Computed values

Formula; Space group; expt.; Theory; Result
HgSO4; Cmcm; -; hybrid DFT (HSE06); calculated direct band gap 3.43 eV
N3PSr2; Cmcm; -; DFT (r2SCAN); calculated direct band gap 2.33 eV
GeS; Pca21; GeS (Pnma): smallest direct gap 1.6 eV (single crystal, room-temperature absorption); hybrid DFT (HSE06); calculated direct band gap 1.34 eV
schafarzikite-type zinc antimonite; -; -; hybrid DFT (HSE06); calculated direct band gap 3.57 eV
O3SbY; R-3; -; HSE06+D3; "calculated direct band gap 4.73 eV; ρ 5.01 g/cm³; energy above the lowest-energy combination of other phases 185 meV/atom"
Ge4Lu6O17; P2/c; -; hybrid DFT (HSE06); calculated direct band gap 5.37 eV
BaSrTi2O6; I4mm; BaSrTi2O6 (alloy, Pm-3m): smallest direct gap 3.96 eV (film, optical transmittance); hybrid DFT (HSE06); calculated direct band gap 3.35 eV
BrNbS; I-4m2; -; hybrid DFT (HSE06); calculated direct band gap 0.74 eV
Ag2S (disilver sulfide); P2_12_12_1; Ag2S (P21/c): band gap 1.14 eV; hybrid DFT (HSE06); calculated direct band gap 0.11 eV
AsLa3S3; C2; -; hybrid DFT (HSE06); calculated direct band gap 1.30 eV
C11H9O10; P-3; -; PBE0; "calculated direct band gap 6.01 eV; ρ 1.22 g/cm³"
NbO9RbS2; Pnma; -; DFT (r2SCAN); calculated direct band gap 3.42 eV